First-principles data

compound & space group & system & theory & result & experiment \\
\hline
Ti$_{2}$Co & Fm$\bar{3}$m & - & PBEsol & formation enthalpy -0.04 eV/atom & - \\
Al$_{2}$FeLaO$_{6}$ & P4/mmm & - & PBE & a-axis length 3.742 angstrom; lattice parameter c 7.438 angstrom; mass per unit volume 5.497 g/cm³; average nearest-neighbour interatomic distance 2.002 angstrom & - \\
Li2CdSnS4 & Pmn21 & +3.6% biaxial strain in the (001) plane, other dimensions held & rev-vdW-DF2 & m$_{h}$* (harmonic average over directions) 0.603 m₀ & - \\
In$_{3}$GaZn$_{2}$O$_{8}$ & R$\bar{3}$m & -1.2% biaxial strain in the (0001) plane & GLLB-SC & calculated energy gap 3.30 eV & - \\
GeSi2O6 & C2 & - & HSE06@PBE & calculated energy gap 6.30 eV & - \\
WNbO$_{4}$ & Cmmm & +3.6% biaxial strain in the (001) plane & PBEsol & electronic DOS in a window of about ±0.2 eV centered on the Fermi energy 0.493 states/eV per atom; E$_{strained}$ − E$_{unstrained}$ 48.56 meV atom⁻¹; average in-plane stress (tensile positive) 18.64 GPa & - \\
SnPb$_{2}$SeTe$_{2}$ & Imm2 & -1.6% biaxial strain in the (010) plane & r²SCAN & longest Sn bond length in the first coordination shell 3.197 angstrom; (010) out-of-plane strain 0.228 % & - \\
MnCuSb & I$\bar{4}$m2 & +2% biaxial strain in the (001) plane & PBEsol & electronic DOS in a window of about ±0.4 eV centered on the Fermi energy 0.330 states/eV per atom; largest local spin magnetic moment μ$_{spin}$ 4.211 μB & unstrained MnCuSb (F-43m): ordered moment 3.8 μB (single crystal, for Mn, single-crystal neutron diffraction at low temperature) \\
NbSiC$_{2}$ & P3m1 & +0.8% biaxial strain in the (0001) plane & PBE & a-axis length 3.248 angstrom; lattice parameter c 16.45 angstrom; mass per unit volume 4.808 g/cm³; average nearest-neighbour interatomic distance 1.975 angstrom; shortest C–neighbor distance in the first coordination shell 1.898 angstrom; longest C bond length in the first coordination shell 2.163 angstrom & - \\
ZnPbS$_{2}$ & P3m1 & - & PET-OMat-S (machine-learned potential) & average volume per atom 27.1 A^3/atom & - \\
W$_{3}$CsO$_{9}$ & P6/mmm & at 7.5 GPa & PBEsol & average volume per atom 13.5 A^3/atom & - \\
ferrous oxide & P4$_{2}$/mmc & on the lattice of CuO & optB88-vdW & electronic DOS in a window of about ±0.2 eV centered on the Fermi energy 1.258 states/eV per atom; average Fermi velocity 1.583 10⁵ m/s; spin polarisation in the vicinity of the Fermi level -51.95 %; largest local spin magnetic moment μ$_{spin}$ 2.587 μB & FeO (Fm-3m): ordered moment 4.03 μB (for Fe, for the composition Fe₀.₉₉O, at 8 K, by neutron diffraction, on a powder) \\